Fe2Pt3Co7 in C2/m
functional: r2SCAN+rVV10
volume per atom: 12.2 A^3/atom

NiPtBi3 in P21/m, under 2 GPa
functional: PET-OMAD-S (machine-learned potential)
volume per atom: 22.3 A^3/atom

Te in Pm-3m
functional: PET-MAD-S 1.6 (machine-learned potential)
volume per atom: 32.5 A^3/atom
observed: Te (P3121): volume = 34.00 Å³/atom (diffraction)

LaAgGa2Al in I-4m2
functional: PET-OMat-S (machine-learned potential)
volume per atom: 20.8 A^3/atom

In2Al3BN6 in R3
functional: DFT (r2SCAN)
orientationally averaged effective hole mass (harmonic average): 1.588 m₀

TiS2 in P63/mmc
functional: HSE06+D3(BJ)
remark: doubtful: it includes the strain energy of another functional's geometry
relative energy (octahedral 1T polymorph taken as zero): 161.9 meV per atom

AlVCl4I2 in C2/m
functional: r2SCAN+rVV10
ΔHf: -1.46 eV atom⁻¹

Cd3ZnS3Se in Amm2
functional: DFT (r2SCAN)
effective mass of electrons: 0.14 m₀

MoAu7 in P-6m2
functional: DFT (PBEsol)
ΔHf: 0.20 eV atom⁻¹

VCrIr6 in P4/mmm
functional: MACE-MPA-0 (machine-learned potential)
ΔHf: -0.35 eV atom⁻¹

TiMn2Se6 in P-3m1, under 3 GPa
functional: rMS-RPBEl
total magnetic moment per atom: 0.67 μ_B/atom

Nb5Mo in P-3m1
functional: hybrid DFT (HSE06)
lowest zone-centre optic mode frequency (negative when imaginary): 130.7 cm^-1